1. 2H-WSe2 [P63/mmc], -3% uniaxial strain along [0001], other dimensions held: LDA calculated direct gap Eg,dir 1.567 eV [experimental value: WSe2 (P63/mmc): smallest direct gap = 1.69 eV (as the energy of the A exciton, extrapolated to 0 K, by reflectance contrast spectroscopy, on a flake 20 nm thick)]
2. disodium peroxide (NaO) [Cmce, no. 64]: HSE06 calculated direct gap Eg,dir 4.694 eV
3. In3GaN4 [R-3m, no. 166]: r2SCAN calculated direct gap Eg,dir 0.817 eV
4. CuInSiTe4 [I-4, no. 82]: TPSS calculated direct gap Eg,dir 1.057 eV